Simulation summary

Within DFT (PBEsol), Fe6Ta7 (space group No. 166) is found to have an electronic density of states near the Fermi level (within about 0.4 eV) of 1.068 states/eV per atom, a near-EF spin polarization of -12.50 % and a maximum spin magnetic moment on a single atom of 1.210 Bohr magnetons. HfIn3Pd4 (space group No. 166) was studied in DFT (PBEsol), where its E_f equals -0.6 eV/atom. Within hybrid DFT (HSE06), C2CdN2S2 (space group No. 15) is found to have a calculated Eg (direct) of 3.871 eV and a reciprocal of the direction-averaged inverse hole effective mass of 1.679 m_e. MnSbSrZn (space group No. 129) was studied in MACE-MPA-0 (machine-learned potential) (remark: not the ground state; doubtful: it relaxed to a cell whose proportions differ from the given one's by over 8%), where its E_f equals -0.2 eV/atom. Within DFT (PBEsol), GeMnRhTi (space group No. 216) is found to have a B0 of 228 GPa. Within DFT (r2SCAN), Al4NiTi (space group No. 2) is found to have a ρ of 3.929 g/cm³, an average nearest-neighbor distance ⟨dNN⟩ of 2.436 Å, a length of lattice vector a of 7.421 Å, a b of 7.672 Å and a unit-cell parameter c of 7.690 Å. Nb2NiSb (space group No. 11) was studied in PBEsol+DMFT, where its largest lasting magnetic moment of any d shell in the paramagnetic regime equals 0.114 Bohr magnetons, its maximum equal-time d-shell moment equals 1.747 Bohr magnetons and its mass enhancement factor equals 1.224. Cr2S4Zr (space group No. 12) (antiferromagnetic order between adjacent (001) planes) was studied in DFT (r2SCAN), where its ρ equals 4.175 g/cm³ and its average nearest-neighbor distance ⟨dNN⟩ equals 2.433 Å. Al3Hf5 (space group No. 140) was studied in DFT-LDA (remark: doubtful: it includes the strain energy of another functional's geometry), where its E_f equals -0.3 eV/atom. Al4NiRh2 (space group No. 166) ((0001) biaxial strain, ε = -4.5%) was studied in DFT (PBEsol), where its electronic density of states near the Fermi level (within about 0.2 eV) equals 0.260 states/eV per atom, its elastic strain energy equals 56.28 meV/atom and its mean in-plane normal stress in the tension-positive convention equals -14.26 GPa. AlFe2Ta (space group No. 123) was studied in PET-OMat-S (machine-learned potential), where its volume equals 13 A^3/atom. Within MACE-MPA-0+D3(BJ) (machine-learned potential), GeBiTe3 (space group R-3) is found to have a B0 of 33 GPa. Within SevenNet-0 (machine-learned potential), AuLiTi (space group No. 107) (remark: not the ground state) is found to have an elastic constant C44 of 27.08 GPa and a Poisson's ratio (Hill) of 0.427. C8H18N2O4 (space group C2/m) (at 1 GPa) was studied in HSE06+D3(BJ) (remark: without LO-TO splitting), where its highest phonon wavenumber at q = 0 (without LO–TO splitting) equals 3179 cm^-1. UAl3 (uranium trialuminide) (space group No. 221) (uniaxial strain ∥ [001]: +0.75%) was studied in hybrid DFT (HSE06) (remark: not the ground state), where its volume equals 20 A^3/atom. Experimentally, unstrained UAl3 (Pm-3m) has a volume of 19.23 Å³/atom (diffraction). IrTe3Y4 (space group No. 65) (Cmmm ordering) was studied in DFT (r2SCAN), where its length of lattice vector a equals 8.844 Å, its b equals 12.31 Å, its unit-cell parameter c equals 4.219 Å, its ρ equals 6.729 g/cm³ and its average nearest-neighbor distance ⟨dNN⟩ equals 2.930 Å.